Simulation summary

- AlRu in #67: BEEF-vdW volume 14 Å³ per atom [expt.: AlRu (Pm-3m): volume = 13.39 Å³/atom (diffraction)]